## YBi2O4Cl [P4/mmm]
hybrid DFT (HSE06) results
calculated band gap E_g: 2.37 eV
measured: optical gap = 2.5 eV (from a Tauc plot that assumes an indirect gap, at an unstated temperature, by diffuse reflectance, on a powder)

## AgPb3Se4 [I4/mcm]
r2SCAN+rVV10 results
volume: 27.2 Å^3/atom

## NaY3C [P-3m1], (0001) surface
r2SCAN+rVV10 results
γ_surf: 0.47 J m⁻²

## Zn3AsICl2 [Pm]
r2SCAN+rVV10 results
E_f: -0.81 eV/atom

## TlBiCl6 [C2]
DD-RSH-CAM with spin-orbit coupling results
calculated band gap E_g: 3.98 eV

## Y2ScAlO6 [P2_1/c]
DFT (r2SCAN) results
volume: 11.2 Å^3/atom

## LaOBr [P4/nmm]
r2SCAN+D3 results
E_f: -3.33 eV/atom

## NdNiBi [F-43m]
DFT (r2SCAN) results
ρ: 9.54 g/cm^3
energy relative to competing phases: 64 meV/atom

## NaF [Pm-3m]
DFT (r2SCAN) results
E_f: -2.81 eV/atom
measured: NaF (Fm-3m): formation enthalpy = -575.4 kJ/mol (298 K, NIST-JANAF thermochemical tables)

## LuCo2Si2 (001) surface [I4/mmm]
DFT (r2SCAN) results
molecular NH3 adsorption energy (DFT, r2SCAN): -0.98 eV

## ThB2 [P6/mmm]
DFT (PBE) results
volume: 13.5 Å^3/atom

## Cs2Cd2O3 (110) surface [C2/m]
r2SCAN+rVV10 results
γ_surf: 0.67 J m⁻²